[DFT-HSE06] Cs₂TlSbCl₆ (space group R3̄, #148): theoretical Eg = 2.40 eV
[a learned potential] BaS₂O₇ (space group Imm2, #44): energy of the lowest competing structure found in a search relative to this crystal (both relaxed with a machine-learning potential, not DFT) = -104 meV/atom
[r2SCANh] KRhS₂ (space group R3̄m, #166): formation energy = -1.01 eV atom⁻¹
[r2SCAN+rVV10] Cs₃ZrAs₂ (space group Ibam, #72): atomic volume = 39.7 Å³ per atom
[r2SCAN+rVV10] ThRuI (space group P3̄m1, #164) (remark: the magnetic order is undecided): magnetic moment = 0.04 μB/atom
[DFT-PBE] Y₃Sb (space group P6₃/mmc, #194): formation energy = -0.46 eV atom⁻¹
[DFT-r2SCAN] NbMo2B6 (space group P6/mmm): crystal density = 7.25 g/cm^3, energy above the convex hull of competing phases = 115 meV/atom, E_coh per atom = 6.53 eV atom⁻¹, DOS at EF = 0.42 per eV per atom
[DFT-r2SCAN] CaRu2As2 (space group I4/mmm): magnetic moment = 0.00 μB/atom
[DFT-PBE] ZrCu2Zn (space group Fm-3m): bulk elastic modulus = 124 GPa
[DFT-HSE06] Ag(NH3)Br (space group P21/m): theoretical smallest valence-to-conduction band separation at the same k-point = 3.78 eV
[r2SCAN+rVV10] Mn₂PO₃N (space group Cm, #8): formation energy = -1.77 eV atom⁻¹
[DFT-r2SCAN] BaMn₂P₂ (space group I4/mmm, #139): atomic volume = 21.3 Å³ per atom [experiment: volume = 21.29 Å³/atom (diffraction)]